compound	space group	method	average volume per atom [Å³/atom]	expt.
CaTeO4	Cmcm, no. 63	r²SCAN	15.3	CaTeO4 (Pna21): volume = 16.87 Å³/atom (293 K, diffraction)